PBE0 gives rhombohedral AlBiO6Zn2 [R3] a calculated Eg (direct) of 3.339 eV.
PET-OMAD-S (machine-learned potential) predicts that orthorhombic PbSi7 [Cmm2] has a ΔHf of 0.24 eV/atom.
PET-OMat-S (machine-learned potential) gives orthorhombic CuMo [Amm2] a volume per atom of 14.0 A^3/atom.
optB88-vdW predicts that AgCoS2 [C2/m] has a volume per atom of 17.4 A^3/atom.
GGA-PBEsol predicts that orthorhombic Fe2In3Mn [Cmmm] has a net magnetization of 0.00 μB per atom.
rVV10 gives GeIn2S2Te2 [R3m] a density ρ of 5.487 g/cm3, an average nearest-neighbor distance of 2.798 Å, an a of 4.061 Å and an average of the 6 shortest interatomic distances from the Ge site of 2.989 Å.
PET-MAD-S 1.6 (machine-learned potential) gives monoclinic GaIn5P2Sb4 [Cm] a transverse acoustic velocity vT in polycrystalline form of 2.103 km s⁻¹ and a Debye temperature from elastic constants of 223.5 K.
r2SCAN+D3(BJ) gives rhombohedral S3Sb2Sc2Te3 [R-3m] a density ρ of 5.054 g/cm3, an average nearest-neighbor distance of 2.775 Å, an a of 3.964 Å, a c-axis length of 58.83 Å and an average of the 6 shortest interatomic distances from the Sc site of 2.672 Å.
HSE gives trigonal O6Sn2Ti [P-31m] a ΔHf of -2.02 eV/atom.
optB88-vdW gives L12 AgPt3 [Pm-3m] a frequency of the lowest Γ-point optical mode (negative values denote imaginary frequencies) of 115.7 cm-1.
rMS-RPBEl predicts that tetragonal Pt2RhZn [P4/mmm] has a volume per atom of 14.3 A^3/atom.
HSE06+BSE gives 4H-SZn [P6_3mc] (-2.4% strain applied along the [11-20] axis) an index of refraction at 589 nm (excitons included) of 2.562. Measurements on unstrained SZn (zincblende, F-43m) find a refractive index of 2.25 (at 10600 nm).
r2SCAN+rVV10 predicts that Pb2VO4 [I4/mmm] (on the lattice of Ba2VO4) has a net magnetization of 0.14 μB per atom.
GGA-PBEsol gives Ti2NbBi [P4/mmm] a ΔHf of -0.19 eV/atom.
r²SCAN gives HfTiAu2 [P4mm] a volume per atom of 18.1 A^3/atom.
GGA-PBEsol predicts that tetragonal CoGaPdTi [I-4m2] (P = 4 GPa) has a calculated band gap of 0.00 eV.
HSE gives orthorhombic CuIrNbPt [Pmmm] a near-Fermi-level density of states (DOS, window half-width ≈ 0.2 eV) of 0.655 states/eV per atom and an average electron speed at the Fermi level of 4.065 10⁵ m/s.
mBEEF predicts that YInGa2N4 [P3m1] has an electron effective mass of 0.15 m_e.
r2SCAN+D3(BJ) predicts that tetragonal HgI [I4/mmm] has a volume per atom of 35.9 A^3/atom. When it is measured, the volume is 35.39 Å³/atom (diffraction).
r²SCAN predicts that SrMgInZn [R3m] (on the lattice of SrMgAgZn) has a near-Fermi-level density of states (DOS, window half-width ≈ 0.2 eV) of 0.559 states/eV per atom, an average electron speed at the Fermi level of 5.099 10⁵ m/s, a ħω_p (directional average) of 4.325 eV, a bare in-plane plasma frequency ωp,ab of 4.578 eV, an ωp ∥ c of 3.768 eV and a direction-averaged ρλ of 16.93 10⁻¹⁶ Ω m².
rSCAN gives orthorhombic Si3Sn [Pmma] (-3% strain applied along the [001] axis) a near-Fermi-level density of states (DOS, window half-width ≈ 0.2 eV) of 0.098 states/eV per atom.
MS-B86bl predicts that orthorhombic Ir2Mg4Sc3Y [Amm2] (ε_biax = -1.5% in the (010) plane) has a volume per atom of 21.7 A^3/atom.
PBEsol+DMFT predicts that cubic FeGaMn2 [F-43m] (-3% biaxial (001) strain at constant perpendicular cell length) has a largest persistent d-electron local moment in the paramagnet of 2.577 Bohr magnetons and a highest instantaneous on-site magnetic moment of the d electrons of 2.984 Bohr magnetons.
CAM-B3LYP gives rhombohedral AuF6Rb [R-3m] a calculated Eg (direct) of 8.002 eV, a polycrystalline shear modulus in the Voigt-Reuss-Hill approximation of 6.94 GPa, a Hill Young's modulus EH of 18.20 GPa, an elastic stiffness c11 of 29.96 GPa, an elastic stiffness c12 of 13.42 GPa and an elastic stiffness c13 of 6.99 GPa.
PET-MAD-S 1.6 (machine-learned potential) gives rhombohedral Al3As7GaIn3 [R3m] a ΔHf of -0.46 eV/atom.
GGA-PBEsol gives tetragonal GeNa2PbS4 [I-42m] (remark: doubtful) an electron effective mass of 0.47 m_e.
TM predicts that δ-AuSn [P63/mmc] (+1% uniaxial strain along [1-100]) has a volume per atom of 22.4 A^3/atom. As measured, unstrained AuSn (P63/mmc) has a volume of 22.35 Å³/atom (diffraction).
HSE predicts that orthorhombic CoCuRuW [Pmmm] has a near-Fermi-level density of states (DOS, window half-width ≈ 0.2 eV) of 0.221 states/eV per atom and an average electron speed at the Fermi level of 5.105 10⁵ m/s.
vdW-DF3-opt1 predicts that rhombohedral BrHHfTe [R3m] has a volume per atom of 20.5 A^3/atom.
GGA-PBEsol predicts that monoclinic HfO8Zr3 [Pm] has an incompressibility of 248 GPa.
SevenNet-0 (machine-learned potential) gives rhombohedral HgMg4Se2Te3 [R3m] an incompressibility of 40 GPa.
SevenNet-0 (machine-learned potential) gives trigonal As2CrTi [P-3m1] a ΔHf of -0.60 eV/atom.